Computed values

KNaRbIrH6 [F-43m]
functional: B1WC
mean atomic volume: 14.3 Å³ per atom

Hf2Pd3Pt3 [Fmmm]
functional: HSE06
mean atomic volume: 15.9 Å³ per atom

Al₄Si [#87]
functional: TPSS
mean atomic volume: 15.6 Å³ per atom

ReRh₃ [#194]
functional: PET-OMAD-S (machine-learned potential)
mean atomic volume: 13.6 Å³ per atom

LuZr₂NbO₈ [#82]
functional: SevenNet-0+D3(BJ) (machine-learned potential)
mean atomic volume: 11.6 Å³ per atom

Ti₂Mo₂Se₅Te₃ [#156], ε_biax = +3% in the (0001) plane
functional: vdW-DF-cx
mean atomic volume: 24.0 Å³ per atom

YHfPdCu [#216]
functional: optB88-vdW
mean atomic volume: 19.3 Å³ per atom

KC [Immm]
functional: r2SCAN
mean atomic volume: 26.3 Å³ per atom
experimental value: KC (C2/m): volume = 32.07 Å³/atom (diffraction)

Ni₃Sn₄ [#12], under 15 GPa
functional: r2SCAN
mean atomic volume: 16.0 Å³ per atom
experimental value: Ni3Sn4 (C2/m) at ambient pressure: volume = 17.86 Å³/atom (diffraction)

PtCu3Al4 [P4/mmm]
functional: MACE-MPA-0 (machine-learned potential)
mean atomic volume: 13.6 Å³ per atom

SO₃ [#14], ε_biax = +1.5% in the (001) plane
functional: r2SCAN+D3(BJ)
mean atomic volume: 13.3 Å³ per atom
experimental value: unstrained SO3 (P21/c): volume = 13.78 Å³/atom (diffraction)

Cd₂In₂O₅ [#160]
functional: r2SCAN
mean atomic volume: 14.7 Å³ per atom

Cu₂MgSiS₂Te₂ [#42]
functional: r2SCAN
mean atomic volume: 22.7 Å³ per atom

CdPbGeO4 [Pmc21], +1.6% biaxial strain in the (100) plane
functional: HSE06
mean atomic volume: 14.3 Å³ per atom

anti-K2NiF4-type Ba₄Bi₂O
functional: r2SCAN+rVV10
mean atomic volume: 36.9 Å³ per atom

PbCdSn2Se4 [P2/m], +1.6% biaxial strain in the (001) plane
functional: r2SCAN
mean atomic volume: 27.2 Å³ per atom

PoS₂ [#2]
functional: rVV10
mean atomic volume: 27.2 Å³ per atom

Sr₃Ca₃CoCu₂Al₃ [#8], under 2 GPa
functional: PBEsol
mean atomic volume: 27.5 Å³ per atom

In₂GaAsBi₂ [#119]
functional: LDA
mean atomic volume: 31.5 Å³ per atom

K₂CuBi [#63]
functional: r2SCAN+D4
mean atomic volume: 33.5 Å³ per atom

Cu₂InAlS₂Se₂ [#1]
functional: TM
mean atomic volume: 21.0 Å³ per atom

CdGeTeO₆ [#149]
functional: r2SCAN
mean atomic volume: 12.0 Å³ per atom

BaAu₃Si [#160]
functional: r2SCAN+SOC
mean atomic volume: 23.1 Å³ per atom

InGaAlBSb4 [I-4]
functional: rev-vdW-DF2
mean atomic volume: 28.3 Å³ per atom

GeSi2 [Imma]
functional: LDA
mean atomic volume: 20.5 Å³ per atom

K2YBiTe4 [P2/m]
functional: PET-OMat-S (machine-learned potential)
mean atomic volume: 37.2 Å³ per atom

SrSnWO₆ [#149]
functional: HSE06
mean atomic volume: 14.6 Å³ per atom

In₃AlAs₂Sb₂ [#156]
functional: MACE-MPA-0+D3(BJ) (machine-learned potential)
mean atomic volume: 29.9 Å³ per atom

FePt₂Ni [#123], ε_biax = +1% in the (001) plane
functional: r2SCAN
mean atomic volume: 13.6 Å³ per atom

Ga5AlAs4Sb2 [Pmm2]
functional: LDA
mean atomic volume: 24.0 Å³ per atom

CsRbO₂Cl [#8]
functional: HSEsol+SOC
mean atomic volume: 28.5 Å³ per atom

Ga₅N₃As₂ [#160], ε_biax = -1% in the (10-10) plane
functional: PBEsol
mean atomic volume: 15.2 Å³ per atom